First-principles data

formula & space group & system & expt. & method & result \\
\hline
scheelite hafnium germanate & - & +1.2% uniaxial strain along [100] & unstrained HfGeO4 (I41/a): volume 10.34 Å³/atom (diffraction) & r2SCAN meta-GGA & volume 10 Å3/atom \\
Al$_{4}$PNSb$_{2}$ & P$\bar{4}$m2 & - & - & r2SCAN meta-GGA & formation energy per atom -0.3 eV per atom \\